Computed values

Formula, Symmetry, System, Theory, Atomic volume [Å³/atom], measured
SnC, P63mc, -, PET-OMat-S (machine-learned potential), 16, -
Cs2CuNbSe4, Fddd, at 1.5 GPa, DFT (PBEsol), 30, "Cs2CuNbSe4 (Fddd) at ambient pressure: volume 33.39 Å³/atom (293 K, diffraction)"